When antifluorite Be2C (+3% strain applied along the [110] axis) is calculated with PBEsol+D3, the calculated direct band gap is 3.798 eV.
When trigonal Mo2SSe2Te (P3m1, No. 156) (+1.5% biaxial strain in (0001), no Poisson relaxation) is calculated with GW (G₀W₀@PBE) (remark: doubtful), the calculated direct band gap is 1.618 eV.
When monoclinic InGa6AlN8 (Pm, No. 6) is calculated with PBEsol, the calculated direct band gap is 1.460 eV.
We ran HSE06 on 1T-HfSe2 and found that its calculated direct band gap is 2.174 eV. When it is measured, the smallest direct gap is 2.02 eV (1T, reflectivity).